Task: estimate the PBE result for L12 FePt3 (remark: not the ground state).
Answer: magnetic moment 1.04 μB per atom
When Fe0.25Pt0.75 (alloy, Fm-3m) is measured, the saturation moment per atom is 0.94 μB (4.2 K, magnetization).

Q: What does PBEsol give for cubic cerium monoantimonide (No. 225) (biaxially strained by +2% in the (001) plane, cell otherwise fixed)?
A: The magnetic moment is 0.40 μB per atom.
Measurements on unstrained CeSb (field-aligned paramagnetic phase above the 1/3 plateau, Fm-3m) find a saturation moment per atom of 1 μB (single crystal, SQUID magnetometry).

Task: estimate the LDA result for orthorhombic Ta2CrN3 (No. 71).
Answer: magnetic moment 0.39 μB per atom

Q: What does r2SCAN give for tetragonal Fe2MoO6 (No. 136)?
A: The magnetic moment is 0.00 μB per atom.

Task: estimate the PBEsol result for MnFePtNi5 (Immm).
Answer: magnetic moment 1.20 μB per atom

Task: estimate the PBEsol result for trigonal CuFe5Se6 (No. 164).
Answer: magnetic moment 0.40 μB per atom

Task: estimate the PBE result for monoclinic CoPd2Pt (No. 8) (fixed CoPd2Ni cell).
Answer: magnetic moment 0.71 μB per atom

Q: What does r2SCAN give for monoclinic Ba3Cr2MnO9 (No. 5)?
A: The magnetic moment is 0.47 μB per atom.